Calculated properties

Formula	Space group	System	Functional	Result	experiment
AlAg₆Mg	P4/mmm, tetragonal	-	PBEsol	formation energy -0.13 eV/atom	-
ZnMg₆Si	Pm-3, cubic	-	HSE06	bulk modulus 46 GPa	-
TiZrSi	I4/mmm, tetragonal	under biaxial strain of +1.2% in the (001) plane	HSE06	volume 17.7 Å³/atom	-
Cu₂V₃	I4/mmm, tetragonal	-	PBEsol	bulk modulus 191 GPa	-
TaLa₂NaO₆	P2₁/c, monoclinic	+3% strain along [100], no Poisson relaxation	r²SCAN	mean distance to the nearest neighbour 2.117 Å; shortest distance from La to its first shell of neighbours 2.400 Å; longest distance from La to its first shell of neighbours 2.854 Å	-
InZnAgMn	P4mm, tetragonal	uniaxial strain ε = -1.5% along [110]	r²SCAN	lattice constant a 3.072 Å; lattice constant c 7.127 Å; density 8.466 g/cm³; mean distance to the nearest neighbour 2.711 Å; shortest distance from Ag to its first shell of neighbours 2.715 Å; longest distance from Ag to its first shell of neighbours 3.147 Å	-
Al₂ZnPtCa	I4mm, tetragonal	-	HSE06	bulk modulus 75 GPa	-
CaF2-type NiSi₂	-	-	LDA	volume 12.7 Å³/atom	volume = 13.17 Å³/atom (diffraction)
SrS₃	P-42₁m, tetragonal	-	GLLB-SC	calculated band gap 2.97 eV	-
ZrNbS₃Te	P3m1, trigonal	-	HSE06+D3(BJ)	density of states within about 0.2 eV of the Fermi level 0.412 states/eV per atom; shear modulus (Hill average) 36.85 GPa; Young's modulus (Hill average) 88.50 GPa; elastic constant C11 149.2 GPa; elastic constant C12 32.29 GPa; elastic constant C13 11.69 GPa	-
Zn₅S₂SeTe₂	C2/m, monoclinic	-	HSE06	volume 20.4 Å³/atom	-
Sn₃GeSe₄	Pm, monoclinic	uniaxial strain ε = -0.75% along [010]	HSE06	calculated band gap 0.89 eV	-